Simulation summary

DFT-HSE06 gives tetragonal F₄KLa (space group P4/mmm) (constrained to the LaAgF₄ lattice) (remark: doubtful) a harmonic average of the effective mass of holes over crystal directions of 2.559 m_e.

DFT (LDA) gives tetragonal Co₂Ga₂HfIr₂Ti (space group P-4m2) (constrained to the HfMnIr₂Co₂Ga₂ lattice) a calculated VBM–CBM gap of 0.00 eV.

RPA@r2SCAN predicts that tetragonal CuNi₂Sn (space group P4/mmm) has a formation energy of -0.16 eV/atom.

PET-OMat-S (machine-learned potential) gives PdAgZnTl (space group F-43m) a B0 of 83 GPa.

DFT-PBEsol predicts that monoclinic BrCsO₃U (space group P2₁/m) (+3% strain along the [010] axis, no transverse cell relaxation) has a calculated VBM–CBM gap of 1.78 eV.

DFT-PBEsol predicts that CaZnPH (space group R-3m) has a volume of 16.2 A^3/atom.

DFT-r2SCAN predicts that monoclinic SSe₅SnZr₂ (space group Cm) (+0.8% (001) biaxial strain) (remark: doubtful: the gap is so narrow that the bands may be crossed or inverted) has a calculated VBM–CBM gap of 0.14 eV.

DFT-r2SCAN predicts that monoclinic Hf₄N₄O₆TiZr (space group Cm) has a volume of 13.5 A^3/atom.

HSE12s gives tetragonal MoNb₂Ru (space group P4/mmm) a calculated VBM–CBM gap of 0.00 eV.

SCAN+rVV10 gives Ni8Al (space group I4/mmm) a net magnetization of 0.46 Bohr magnetons per atom.

DFT-r2SCAN predicts that tetragonal CoCrCuSn (space group P4/nmm) has a density of states within about 0.2 eV of the Fermi energy of 0.516 states/eV per atom, a spin polarization P close to the Fermi level of 39.57 % and a largest atomic spin magnetic moment of 3.207 μ_B.

DFT-r2SCAN gives MoNi5 (space group P-62m) (at 5 GPa) a lattice constant a of 4.338 angstrom, a c-axis lattice parameter of 4.042 angstrom, a density of 9.817 g/cm^3, a mean nearest-neighbour distance of 2.473 angstrom, a minimum first-shell coordination distance d_min of Mo of 2.504 angstrom and a distance from molybdenum to the furthest atom in its first coordination sphere of 2.513 angstrom.

B3LYP gives In2AlGaP2As2 (space group P1) a calculated VBM–CBM gap of 1.64 eV.

DFT-r2SCAN gives orthorhombic Nb₂P (space group Pnma) a formation energy of -0.87 eV/atom.

DFT-PBEsol gives TiNiSi-type CoMnSi (+3% (001) biaxial strain) a volume of 11.9 A^3/atom. Experimentally, unstrained CoMnSi (Pnma) has a volume of 12.27 Å³/atom (diffraction).

TASK predicts that trigonal As₄HgMg₄Zn (space group P3m1) has a median energy of optical excitations of 4.575 eV.